Calculated properties

LDA predicts that neutral antisite Hg on the Te sublattice in KNaHgTe2 (I-4m2, No. 119) (vs. pure elements, 25 atoms/cell) (remark: doubtful: it includes the strain energy of another functional's geometry) has a formation energy of 1.13 eV. PBEsol predicts that the (1 0 1) facet of Zn2SiO4 (zinc silicate) (I-42m, No. 121) (12.1 Å slab) has a CBM depth below vacuum of 4.45 eV. HSE06 predicts that the (0 1 0) facet of Ni8ZnSi2 (Immm, No. 71) (9.3 Å slab) (remark: doubtful: it includes the strain energy of another functional's geometry) has a surface formation energy of 2.19 J m⁻². PBEsol predicts that Ti2CoNi3Al10 (Amm2) has a DOS within ~0.4 eV of EF of 0.373 states/eV per atom, a frequency of the highest optical mode at Γ in the computed cell of 422.6 cm⁻¹ and an energy of mixing ΔE_mix (reference states: TiNi2Al5 and TiCo2Al5, both in space group I4/mmm) of -0.77 meV per atom. HSE06 predicts that S on the O site (site 1 of 4) in GaNbO4 (gallium niobate) (C2/m, No. 12) (on 1 of 24 sublattice sites) has a calculated widest DOS gap near the Fermi level EF of 3.827 eV and a calculated energy gap between occupied and unoccupied states of 3.827 eV. PBEsol gives the (1 1 0) facet of Ti3FeIr2 (P4/mmm, No. 123) (4.1 Å slab) a surface formation energy of 2.38 J m⁻². PBEsol+DMFT gives V2Fe3Si (P63/mmc, No. 194) a max. long-lived d moment (PM state) of 0.882 μ_B, a largest equal-time local magnetic moment of any d shell of 1.967 μ_B and a quasiparticle mass enhancement 1/Z of 2.096. Experimentally, undoped InGaS3 (P61) has a band gap of 2.73 eV (imaging spectroscopic ellipsometry). HSE06 gives a neutral S vacancy (site 2 of 3) in InGaS3 (P61, No. 169) (30 atoms per supercell) a calculated widest DOS gap near the Fermi level EF of 2.681 eV and a calculated energy gap between occupied and unoccupied states of 2.681 eV. GAM gives Ni5Pt3Pd6Al2 (C2) (remark: doubtful) a net spin moment of 0.28 μ_B/atom. PBEsol gives Mg on the Ag site in AgGaTe2 (silver gallium telluride) (P-4m2, No. 115) (on 1 of 8 sublattice sites) a substitutional energy of -0.96 eV. GAM gives Br on the S site (site 1 of 3) in Ag3AsS4 (silver thioarsenate) (Pmn21, No. 31) (on 1 of 16 sublattice sites) a calculated energy gap between occupied and unoccupied states of 0.118 eV. PET-MAD-S 1.6+D3(BJ) (machine-learned potential) gives Cd on the In site (site 2 of 3) in In3Ga3AlSb7 (Cm, No. 8) (on 1 of 9 sublattice sites) a substitutional energy of 0.35 eV.